Calculated properties

Within DFT-PBE, a (110)-cut slab of YScInN₃ (t ≈ 10 Å, outermost Y atoms replaced with Al) is found to have a calculated direct band gap of 0.524 eV. As measured, bulk CaO (Fm-3m) has a smallest direct gap of 7.08 eV (assigned to Γ though others put the least direct gap at X, at an unstated temperature). Within HSE06@PBE, the (001) facet of rock-salt CaO [Fm3̄m] (slab thickness = 11.9 Å) is found to have a calculated direct band gap of 4.331 eV. As measured, Al0.8Ga0.2Sb (alloy, F-43m) has a band gap of 1.49 eV (300 K, cast ingot, p-type 8.6e17 to 2.8e18 cm-3, optical). GaAl4Sb5 [Imm2] was studied in HSE06+D3(BJ), where its calculated direct band gap equals 1.865 eV. When bulk Al2O3 (sapphire, R-3c) is measured, the band gap is 9.0 eV (300 K). Within MS2, the (100) facet of theta-Al₂O₃ [C2/m] (slab thickness = 17.4 Å) is found to have a calculated direct band gap of 4.852 eV. Within TPSS, the (110) facet of δ-H₄NBr (slab thickness = 8.4 Å) is found to have a calculated direct band gap of 3.983 eV. Within DFT-PBEsol, the (112̄0) facet of ordered Cd₀.₅Hg₀.₅S₀.₅Te₀.₅ [P3m1] (slab thickness = 4.4 Å) is found to have a calculated direct band gap of 1.971 eV. Within DFT-r2SCAN, the (11-20) surface of Pb3SSeTe [P3m1] (10.9 Å film) is found to have a calculated direct band gap of 1.011 eV. Measurements on bulk BiSI (Pnma) find a smallest direct gap of 1.63 eV (room-temperature photoluminescence peak). The (010) facet of demicheleite-(I) (BiSI) (slab thickness = 6.3 Å) was studied in PBE0@PBE, where its calculated direct band gap equals 3.107 eV. β-Y2Si2O7 [C2/m] was studied in DFT-r2SCAN, where its calculated direct band gap equals 5.455 eV. In experiments on InP (P63mc), the band gap is 1.42 eV (nanostructure, 300 K, photoluminescence). The (10-10) surface of wurtzite InP [P63mc] (10.7 Å film) was studied in HSE06@PBE, where its calculated direct band gap equals 1.784 eV. A 2D sheet of 1T-HfS₂ (4-layer-thick film) was studied in PBE+D3(BJ), where its calculated direct band gap equals 1.883 eV. Within PBE+D3(BJ), GaAl2N2As [P21] is found to have a calculated direct band gap of 2.014 eV. In the lab, MgSiN2 (Pna21) shows a smallest direct gap of 6.35 eV (film, optical transmittance). The (010) facet of beta-NaFeO2-type MgSiN₂ (slab thickness = 9.7 Å) was studied in DFT-PBEsol, where its calculated direct band gap equals 3.153 eV. The (100) facet of BAlN₂ [Pmn2₁] (slab thickness = 4.2 Å) was studied in DFT-PBEsol, where its calculated direct band gap equals 2.357 eV. In experiments on WSSe (alloy, P63/mmc), the optical gap is 1.77 eV (1 layer, micro-photoluminescence peak). WSSe [P-3m1] was studied in DFT-PBEsol, where its calculated direct band gap equals 1.747 eV. Within PBE0@PBE, the (100) facet of Ba₂SnPbO₆ [I4/m] (slab thickness = 8.9 Å) (remark: doubtful: differences from other cells or methods may come from unequal k-meshes, smearings or other settings) is found to have a calculated direct band gap of 2.481 eV.